DFT results

Within PBEsol+D3, InCsO<sub>2</sub> (space group R-3m) is found to have a directionally averaged hole effective mass (harmonic mean) of 0.880 mₑ, a G<sub>H</sub> of 47.06 GPa, an E<sub>Hill</sub> of 120.8 GPa, an elastic stiffness c11 of 177.9 GPa and an elastic stiffness c12 of 67.39 GPa.

GaTlSSe (space group P6<sub>3</sub>mc) was studied in LDA, where its volume per atom equals 24 Å³ per atom.

Within AM05, Al3BP4 (space group R3m) is found to have a computed direct band gap of 1.196 eV.

Within HSE06+BSE, MgSeO4 (space group I-4) is found to have an exciton binding energy (lowest direct state) of 3.064 eV, an optical gap (lowest bright exciton) of 4.535 eV and a n at 589 nm including e–h interaction of 1.560.

AlMgZr<sub>2</sub> (space group Pmmm) (keeping the Zr<sub>2</sub>ZnAl lattice) was studied in SCAN, where its density of states N(E) averaged over approximately E<sub>F</sub> ± 0.2 eV equals 0.665 states/eV per atom and its mean carrier speed at the Fermi energy equals 3.705 10⁵ m/s.

Al<sub>3</sub>Ru<sub>2</sub>Ca (space group P4/mmm) was studied in r2SCAN+SOC, where its computed E<sub>g</sub> equals 0.0 eV.

cubic zirconium nitride (+6.75% [001]/[110] shear strain) was studied in r2SCAN, where its lowest zone-center optical phonon frequency (negative if imaginary) equals 477.0 cm⁻¹.

ordered Hg<sub>0.8</sub>Zn<sub>0.2</sub>S<sub>0.6</sub>Se<sub>0.4</sub> (space group R3m) was studied in Stillinger-Weber (force field), where its lowest zone-center optical phonon frequency (negative if imaginary) equals 30.41 cm⁻¹.

Co<sub>2</sub>RuNb (space group P4/mmm) was studied in PET-OMat-S (machine-learned potential) (remark: without LO-TO splitting), where its ω<sub>max</sub>(Γ) equals 230 cm⁻¹.

SnSe<sub>3</sub> (space group P4/mmm) was studied in r2SCAN, where its volume per atom equals 25 Å³ per atom.

Within r2SCAN, In<sub>4</sub>K (space group I4/mmm) is found to have a ρ(300 K) of 20 μΩ cm.

Within PBEsol, Sn<sub>2</sub>GeSTe<sub>2</sub> (space group P3m1) (remark: doubtful: two programs disagree under PBEsol) is found to have a Tr(κ<sub>L</sub>)/3 at 300 K of 0.864 W/mK, a 300 K lattice thermal conductivity (LTC) transverse to the c axis of 0.864 W/mK, a lattice thermal conductivity in the c direction at 300 K of 0.863 W/mK and a κ<sub>l</sub>,avg (300 K, no isotope scattering) of 0.865 W/mK.

Sr2Cr3As2O2 (space group I-4m2) (at 12 GPa) was studied in r2SCAN+rVV10, where its density of states N(E) averaged over approximately E<sub>F</sub> ± 0.2 eV equals 0.223 states/eV per atom, its spin polarisation near the Fermi level equals 2.55 % and its maximum atom-resolved spin moment equals 3.128 Bohr magnetons. In experiments on Sr2Cr3As2O2 (I4/mmm) at ambient pressure, the ordered moment is 3.34 μB (for Cr, neutron powder diffraction).

Within HSE06, Cd<sub>3</sub>Se<sub>2</sub>Te (space group P3m1) (+3% biaxial (0001) strain at constant perpendicular cell length) is found to have a computed E<sub>g</sub> of 0.9 eV.

Within DD-RSH-CAM, hexagonal LiO (space group P63/mmc) (+1.6% biaxial strain in the (0001) plane, other dimensions held) is found to have a computed E<sub>g</sub> of 7.0 eV. Experimentally, unstrained LiO (P63/mmc) has an optical gap of 3.0 eV (powder, 295 K, UV/Vis diffuse reflectance).

Within HISS, trigonal ordered WVS0.5Se3.5 (space group P3m1, No. 156) is found to have a computed E<sub>g</sub> of 0.0 eV.

Within r2SCAN+D3(BJ), TiScP<sub>2</sub> (space group R-3m) (at p = 10 GPa) is found to have a density of states N(E) averaged over approximately E<sub>F</sub> ± 0.2 eV of 0.451 states/eV per atom and a mean carrier speed at the Fermi energy of 4.937 10⁵ m/s.

AuAgZn<sub>8</sub> (space group P2/m) (keeping the Ni<sub>8</sub>AgAu lattice) was studied in r2SCAN, where its density of states N(E) averaged over approximately E<sub>F</sub> ± 0.2 eV equals 0.244 states/eV per atom.

Within PET-OMAD-S (machine-learned potential), trigonal Mo3IrRuAl3 (space group P3m1, No. 156) is found to have a G<sub>H</sub> of 79.98 GPa, an E<sub>Hill</sub> of 212.0 GPa, an elastic stiffness c11 of 325.9 GPa, an elastic stiffness c12 of 152.6 GPa, an elastic stiffness c13 of 124.0 GPa and an elastic stiffness c33 of 370.0 GPa.

MgSbS2Cl (space group C2/m) was studied in PBEsol, where its compression modulus equals 38 GPa.

Hg4STe3 (space group Pmm2) was studied in r2SCAN, where its volume per atom equals 33 Å³ per atom.

PbGeO4 (space group Pnc2) was studied in PBEsol, where its formation energy per atom equals -1.2 eV per atom.

HfKF<sub>5</sub> (space group Immm) was studied in r2SCAN (remark: doubtful), where its effective mass of electrons equals 2.55 mₑ.

ScZnCsF<sub>6</sub> (space group P312) was studied in r2SCAN, where its ε<sub>s</sub> equals 6.